When InMnBr2Cl in P2_1/m is calculated with r²SCAN+U+rVV10, the formation energy is -1.12 eV per atom. In experiments on TiMgO3 (R-3), the formation enthalpy is -1570 kJ/mol (298 K, Kubaschewski's thermochemical tables). When TiMgO3 in I4/mcm is calculated with r²SCAN, the formation energy is -2.97 eV per atom. When KCuMgSe2 in P2/c is calculated with r²SCAN+rVV10, the formation energy is -1.05 eV per atom. We ran r²SCAN+rVV10 on Os2BaF12 in P-1 and found that its formation energy is -2.52 eV per atom. We ran r²SCAN on Hf2NbAl in P4/mmm and found that its formation energy is -0.21 eV per atom. We ran r²SCAN on Pt14PdMg in P4/mmm and found that its formation energy is -0.17 eV per atom. When NbRhP2 in Pnma is calculated with r²SCAN, the formation energy is -0.91 eV per atom. We ran r²SCAN+rVV10 on KUSe2Cl in P21/m and found that its formation energy is -1.78 eV per atom.